| Compound | Symmetry | Case | Functional | Calculated minimum direct band gap [eV] | experiment |
|---|---|---|---|---|---|
| Cu3BiS3 | P212121 | -3.6% biaxial strain in the (100) plane | HSE06 | 1.239 | Cu3BiS3 (P212121): smallest direct gap = 1.18 eV (film, 80 K, optical absorption onset) |
| zircon-type ScPO4 | I41/amd | +1.5% strain along [110], no Poisson relaxation | PBEsol | 4.851 | - |
| trigonal HgZn2SeTe2 | P3m1 | biaxial ε_∥ = +3%, (10-10) plane | rSCAN | 0.222 | - |
| tetragonal CsPbBr2I | P4/mmm | biaxial ε_∥ = +0.8%, (100) plane | PBE | 1.367 | - |
| HfSe2 | - | sheet, +2% biaxial strain in its plane | HSE06 | 2.316 | - |
| orthorhombic Ba2ZrTiO6 | Amm2 | - | MS2 | 3.458 | - |
| wurtzite SiC | - | biaxial ε_∥ = -1.5%, (10-10) plane | GW (G0W0@PBEsol) | 4.926 | unstrained SiC (cubic, F-43m): smallest direct gap = 6.0 eV (300 K) |
| YTaO4 | P-4m2 | - | r²SCAN | 3.272 | YTaO4 (C2/c): optical gap = 5.0 eV (single crystal, absorption edge from Tauc plots of polarized transmittance) |
| cubic CsPbBr3 | Pm-3m | external pressure of 1.5 GPa | GW (G0W0@PBE) | 2.149 | - |
| trigonal MgPb2Zn3Se6 | P31m | - | r²SCAN | 1.026 | - |
| rutile GeO2 | P42/mnm | - | SCAN | 2.190 | band gap = 4.68 eV (rutile, 10 K, optical absorption) |
| InAlPAs | P3m1 | +1% biaxial strain in the (0001) plane | r²SCAN | 1.664 | - |